{"compound": "monoclinic TiPt", "space_group": "P21/m", "method": "r2SCAN meta-GGA", "average volume per atom [Å³ per atom]": 15.5, "lab value": "TiPt (Pm-3m): volume 16.26 Å³/atom (diffraction)"}
{"compound": "FeV2O6", "space_group": "P-1", "method": "r2SCAN+U", "average volume per atom [Å³ per atom]": 11.2}
{"compound": "tetragonal U2Ni3PtSi4", "space_group": "P-4m2", "method": "r2SCAN meta-GGA", "average volume per atom [Å³ per atom]": 15.4}
{"compound": "orthorhombic MgCrB14", "space_group": "Imma", "method": "r2SCAN meta-GGA", "average volume per atom [Å³ per atom]": 7.7}
{"compound": "CsRb2Mg2Cl7", "space_group": "I4/mmm", "method": "r2SCAN+rVV10", "average volume per atom [Å³ per atom]": 27.2}
{"compound": "orthorhombic Sc2NiPt2Zn", "space_group": "Ibam", "method": "r2SCAN meta-GGA", "average volume per atom [Å³ per atom]": 16.7}
{"compound": "CrPd6Pt2", "space_group": "P-1", "method": "r2SCAN meta-GGA", "average volume per atom [Å³ per atom]": 14.9}
{"compound": "cubic CuRh2O4", "method": "r2SCAN+U", "average volume per atom [Å³ per atom]": 11.1, "lab value": "CuRh2O4 (I41/amd): volume 10.76 Å³/atom (295 K, diffraction)"}
{"compound": "rhombohedral Ba12P6N", "space_group": "R-3", "method": "r2SCAN+rVV10", "average volume per atom [Å³ per atom]": 37.6}
{"compound": "FeInUS3", "space_group": "Cmcm", "method": "r2SCAN meta-GGA", "average volume per atom [Å³ per atom]": 24.0}
{"compound": "orthorhombic Ca2SnO4", "space_group": "Cmce", "method": "r2SCAN meta-GGA", "average volume per atom [Å³ per atom]": 13.6, "lab value": "Ca2SnO4 (Pbam): volume 13.02 Å³/atom (diffraction)"}
{"compound": "FeIr5", "space_group": "P4/mmm", "method": "r2SCAN meta-GGA", "average volume per atom [Å³ per atom]": 13.9}
{"compound": "rhombohedral Y3Fe8Ni", "space_group": "R-3m", "method": "r2SCAN meta-GGA", "average volume per atom [Å³ per atom]": 15.6}
{"compound": "cubic Ti4Cu2N", "space_group": "Fd-3m", "method": "r2SCAN meta-GGA", "average volume per atom [Å³ per atom]": 13.2}
{"compound": "triclinic Mn3Ti3Sb2O16", "space_group": "P1", "method": "r2SCAN+U", "average volume per atom [Å³ per atom]": 11.7}
{"compound": "trigonal Ni2ZnAl2", "space_group": "P-3m1", "method": "r2SCAN meta-GGA", "average volume per atom [Å³ per atom]": 13.5}
{"compound": "tetragonal Nb4Mn5Al", "space_group": "P4/mmm", "method": "r2SCAN meta-GGA", "average volume per atom [Å³ per atom]": 14.6}
{"compound": "Ba2Mo2N5", "space_group": "C2/m", "method": "r2SCAN meta-GGA", "average volume per atom [Å³ per atom]": 16.8}
{"compound": "hexagonal ordered HfSb0.25As0.25P0.5", "space_group": "P-6m2", "method": "r2SCAN meta-GGA", "average volume per atom [Å³ per atom]": 19.6}
{"compound": "tetragonal TiW", "space_group": "P4/nmm", "method": "r2SCAN meta-GGA", "average volume per atom [Å³ per atom]": 16.4}
{"compound": "rhombohedral TlVCl6", "space_group": "R-3", "method": "r2SCAN+rVV10", "average volume per atom [Å³ per atom]": 24.0}
{"compound": "hexagonal YCdIn", "space_group": "P63mc", "method": "r2SCAN meta-GGA", "average volume per atom [Å³ per atom]": 25.0}
{"compound": "Si3CCl8", "space_group": "P-1", "method": "r2SCAN+rVV10", "average volume per atom [Å³ per atom]": 24.2}
{"compound": "tetragonal Ti4Nb4Sn3", "space_group": "I4/mmm", "method": "r2SCAN meta-GGA", "average volume per atom [Å³ per atom]": 18.4}